DFT results

| Crystal | Symmetry | Method | Net moment [μB per atom] | experimental value |
|---|---|---|---|---|
| Ba$_{4}$Ir$_{6}$O$_{19}$ | I23 | r²SCAN | 0.00 | - |
| Ti$_{8}$FeNi$_{3}$ | P4/mmm | r²SCAN | 0.00 | - |
| Ra$_{2}$GdMoO$_{6}$ | I4/mmm | r2SCAN+U | 0.00 | - |
| Cu(NO$_{3}$)$_{2}$·6H$_{2}$O | P$\bar{1}$ | r2SCAN+rVV10 | 0.00 | - |
| FeCo15Ni4 | P4/mmm | r²SCAN | 1.67 | - |
| Ca$_{2}$ScPuN$_{4}$ | P2/m | r²SCAN | 0.00 | - |
| Ca$_{2}$V$_{3}$O$_{8}$ | C2/m | r2SCAN+U | 0.23 | - |
| V$_{3}$Ga | Fm$\bar{3}$m | r²SCAN | 0.00 | - |
| La3NiCu | C2/m | r²SCAN | 0.16 | - |
| CaY$_{3}$Zn$_{2}$ | P4/mmm | r²SCAN | 0.19 | - |
| δ-Pu | Fm-3m | r²SCAN | 0.00 | - |
| Sr$_{3}$Mn$_{2}$NbO$_{9}$ | P$\bar{3}$m1 | r2SCAN+U | 0.00 | - |
| EuPtAs | I4$_{1}$md | r²SCAN | 0.00 | saturation moment per atom 2.333 μB (tetragonal LaPtSi-type, single crystal, in a saturating field, 2 K, isothermal magnetisation) |
| MnCu15Au4 | P4/mmm | r²SCAN | 0.00 | - |
| Eu$_{5}$SiO$_{4}$Cl$_{6}$ | C2/c | r²SCAN | 2.19 | - |
| PbHgMnO$_{4}$ | Imma | r2SCAN+U | 0.00 | - |
| TlTc(SO$_{4}$)$_{2}$ | R$\bar{3}$ | r²SCAN | 0.17 | - |
| Li3Mg2OsO6 | C2/m | r²SCAN | 0.00 | - |
| K$_{2}$ThIrO$_{6}$ | Fm$\bar{3}$m | r²SCAN | 0.00 | - |
| Sc$_{5}$Co$_{2}$Pd | I4/mcm | r²SCAN | 0.00 | - |
| Ti$_{2}$NiAl$_{3}$ | P6$_{3}$/mmc | r²SCAN | 0.42 | - |
| MnSc$_{2}$VO$_{6}$ | P1 | r2SCAN+U | 0.00 | - |
| Ir$_{2}$CrGe | I4/mmm | r²SCAN | 0.00 | - |
| RbCdMoF6 | Imma | r2SCAN+U | 0.00 | - |
| In$_{2}$USnBr$_{8}$ | P$\bar{1}$ | r2SCAN+U | 0.17 | - |
| AgUF6 | P42/mcm | r2SCAN+U | 0.00 | - |
| RaU(PO$_{4}$)$_{2}$ | C2/c | r2SCAN+U | 0.17 | - |
| La$_{3}$IrGa | C2/m | r²SCAN | 0.00 | - |
| OsHBrCl$_{6}$ | P1 | r2SCAN+rVV10 | 0.00 | - |
| Pd$_{14}$CuAl | Amm2 | r²SCAN | 0.20 | - |
| Rb$_{4}$PaNp$_{3}$S$_{8}$ | R$\bar{3}$m | r2SCAN+rVV10 | 0.88 | - |
| CeBeH$_{5}$ | Imm2 | r²SCAN | 0.15 | - |